Computed values

| Crystal | Symmetry | System | Functional | Remark | Result | experimental value |
|---|---|---|---|---|---|---|
| HfCa2S4 | I4/mmm | - | r²SCAN | - | calculated Eg 0.59 eV | - |
| MgBa2S2Br2 | I4/mmm | -1% biaxial strain in the (100) plane | HSE06+BSE | - | Eb (lowest direct exciton) 0.493 eV; real part of the complex refractive index at 589 nm with excitonic effects 2.186 | - |
| TiWTaC3 | Imm2 | - | PBEsol | - | enthalpy of formation -0.57 eV atom⁻¹ | - |
| PtRhFeV | Pmmm | -0.5% uniaxial strain along [001] | r²SCAN | doubtful | length of lattice vector a 3.698 angstrom; unit cell dimension b 3.821 angstrom; unit-cell parameter c 3.863 angstrom; crystal density 12.31 g cm⁻³; ⟨dNN⟩ 2.659 angstrom; shortest bond length from Rh to its first coordination sphere 2.659 angstrom | - |
| SrCsH2F | P4/mmm | at 1 GPa | HSE06 | - | calculated Eg 3.73 eV | - |
| AlAg2Ba2 | Immm | - | r²SCAN | - | crystal density 5.616 g cm⁻³; ⟨dNN⟩ 3.065 angstrom; length of lattice vector a 4.726 angstrom; unit cell dimension b 6.289 angstrom; unit-cell parameter c 10.29 angstrom; mean distance between the barium site and the 15 closest atoms 3.785 angstrom | - |
| orthorhombic ruthenium diboride | - | -1% biaxial strain in the (100) plane | PBEsol+DMFT | - | calculated Eg 0.00 eV | unstrained RuB2 (Pmmn): band gap 0 eV (a metal, no gap) |
| AlIr2HfY | I-4m2 | - | r²SCAN | - | mean density of states in a window of roughly ±0.2 eV centred on EF 0.649 states/eV per atom | - |
| ZnPd3Ag2 | P4/mmm | - | optB88-vdW | - | calculated Eg 0.00 eV | - |
| HgNa2Te2 | P21/m | on the lattice of In2HgTe2 | SG4 | - | mean density of states in a window of roughly ±0.2 eV centred on EF 0.588 states/eV per atom | - |
| ZrCu2Te3 | C2/m | at 6 GPa | PBEsol | - | volume 21.8 Å³/atom | - |
| CdSiP2 | I-42d | +1.2% uniaxial strain along [110] | LDA | - | E_strain 0.978 meV/atom; uniaxial stress σ (positive in tension) 1.288 GPa | - |